Simulation summary

1. orthorhombic SrNiZnGe2 (F222, #22): DFT-r2SCAN mean atomic volume 18.5 A^3/atom
2. tetragonal Cd3La4Ge (P4/mmm, #123): SG4 mean atomic volume 27.9 A^3/atom
3. orthorhombic Hf2TaMoSi2 (Pmn21, #31): DFT-PBEsol mean atomic volume 16.7 A^3/atom
4. orthorhombic MnFeCo4Ni4 (Pmm2, #25): MEAM (force field) mean atomic volume 11.2 A^3/atom
5. tetragonal Ca4BiTe2I (I4/mmm, #139): DFT-HSE06 mean atomic volume 33.6 A^3/atom
6. orthorhombic Ag2SiSTe2 (Cmc21, #36): DFT-PBEsol mean atomic volume 25.9 A^3/atom
7. monoclinic AuAlS2 (C2/c, #15): DFT-HSE06 mean atomic volume 19.0 A^3/atom
8. orthorhombic HfZrBi (Pnma, #62): SevenNet-l3i5 (machine-learned potential) mean atomic volume 23.9 A^3/atom
9. orthorhombic MgAgLa4HgSn (Pmmm, #47): HISS mean atomic volume 30.4 A^3/atom
10. rock-salt cadmium telluride (Fm-3m, #225): DFT-r2SCAN mean atomic volume 28.2 A^3/atom; vs measured: CdTe (F-43m): volume = 34.01 Å³/atom (diffraction)
11. tetragonal Cr2Pd5Pt (I4/mmm, #139): DFT-r2SCAN (remark: not the ground state) mean atomic volume 14.7 A^3/atom
12. orthorhombic LaZn4 (Cmcm, #63): DFT-PBEsol mean atomic volume 18.8 A^3/atom; vs measured: volume = 20.01 Å³/atom (296 K, diffraction)
13. monoclinic Ti5Ga (P2/m, #10): PET-OMat-S (machine-learned potential) mean atomic volume 16.7 A^3/atom
14. trigonal RbCdBiCl6 (P312, #149): DFT-PBEsol mean atomic volume 32.7 A^3/atom
15. tetragonal Sr2SbBr (I41/amd, #141): SevenNet-0 (machine-learned potential) mean atomic volume 36.3 A^3/atom
16. scheelite-type scandium vanadate: DFT-HSE06 mean atomic volume 10.4 A^3/atom; vs measured: ScVO4 (I41/amd): volume = 11.72 Å³/atom (diffraction)
17. rhombohedral LaScO3 (lanthanum scandate) (R3c, #161): DFT (LDA) mean atomic volume 12.8 A^3/atom; vs measured: LaScO3 (Pnma): volume = 13.31 Å³/atom (diffraction)
18. monoclinic YSn (P21/m, #11): DFT-PBEsol mean atomic volume 26.6 A^3/atom
19. orthorhombic TiW (Cmme, #67): DFT-PBEsol mean atomic volume 16.0 A^3/atom
20. monoclinic FeCo3Pt4Ni6 (Pm, #6): DFT-PBEsol mean atomic volume 12.1 A^3/atom
21. monoclinic PbCdSn2S4 (C2/m, #12): DFT-PBEsol mean atomic volume 23.4 A^3/atom
22. Sc5GeTe5 (C2/m): DFT-PBEsol mean atomic volume 25.4 A^3/atom
23. tetragonal Hf3ZrPt4Pd8 (I4/mmm, #139): PET-OMAD-S (machine-learned potential) mean atomic volume 15.6 A^3/atom
24. Ru3Rh3Co (R3m): DFT-PBEsol mean atomic volume 13.1 A^3/atom